Simulation summary

| Formula | Symmetry | experiment | Theory | Remark | Volume [Å³ per atom] |
|---|---|---|---|---|---|
| MgSrBaS2I2 | #107 | - | r2SCAN meta-GGA | - | 31 |
| ZrRb2Br6 | #225 | - | r2SCAN+rVV10 | - | 33 |
| Ag3K3As2 | #166 | volume 27.64 Å³/atom (diffraction) | r2SCAN meta-GGA | - | 28 |
| Bi2RuNaO6 | #14 | - | r2SCAN meta-GGA | not the ground state | 13 |
| Ca6SiGeO2 | #225 | - | HSE12s | - | 21 |
| PbAg2Br4 | #12 | - | DFT (PBEsol) | - | 31 |
| Al6PAs5 | #146 | - | r2SCAN meta-GGA | - | 22 |
| Cu3Ni2RhCo | #11 | - | DFT (PBEsol) | - | 11 |
| AlSr2GeP | #11 | - | r2SCAN meta-GGA | - | 29 |
| Zn2HgS3 | #43 | - | r2SCAN meta-GGA | - | 21 |
| YAl3O6 | C2/c | - | MACE-MPA-0+D3(BJ) (machine-learned potential) | - | 11 |
| GaAgS2O8 | #12 | - | HSE06 hybrid DFT | - | 13 |
| Cd4HgS2Se3 | R3m | - | DFT (PBEsol) | - | 27 |
| zinc blende ZnS | - | volume 19.09 Å³/atom (diffraction) | HSE06 hybrid DFT | - | 20 |
| Ti4SiC2Sb | P-6m2 | - | DFT (PBEsol) | - | 14 |
| ScO2 | #12 | - | r2SCAN+D3(BJ) | - | 10 |
| Sn2SbSe4 | #43 | - | SevenNet-0 (machine-learned potential) | - | 30 |
| LuKO2 | #166 | - | HSE06 hybrid DFT | - | 15 |
| NiTa3 | #223 | - | DFT (PBEsol) | - | 16 |
| Cu8Si3Ge | I4mm | - | r2SCAN meta-GGA | - | 13 |
| TlCs2Sb | #11 | - | HSE06 hybrid DFT | - | 51 |
| CuAu3Mg4 | #166 | - | MACE-MPA-0 (machine-learned potential) | - | 17 |
| PtIrW2 | #123 | - | PET-OMat-S (machine-learned potential) | - | 15 |
| CuPt5 | #123 | - | DFT (PBEsol) | - | 14 |
| BiGaO4 | #65 | - | DFT (PBEsol) | - | 12 |
| NbFr2Br6 | #225 | - | DFT (PBEsol) | - | 35 |
| InSbTe3 | #8 | - | r2SCAN+D3(BJ) | - | 32 |
| AlCdAsSe | #160 | - | r2SCAN meta-GGA | - | 25 |
| SrRuO3 | Imma | SrRuO3 (Pnma): volume 12.08 Å³/atom (diffraction) | DFT (PBEsol) | - | 12 |
| Ir2Si | Pnma | - | N12 | - | 13 |
| Pb2AcNaSe3S | #44 | - | SevenNet-l3i5 (machine-learned potential) | - | 29 |
| W3Lu2O12 | #15 | - | PET-OMAD-S (machine-learned potential) | - | 13 |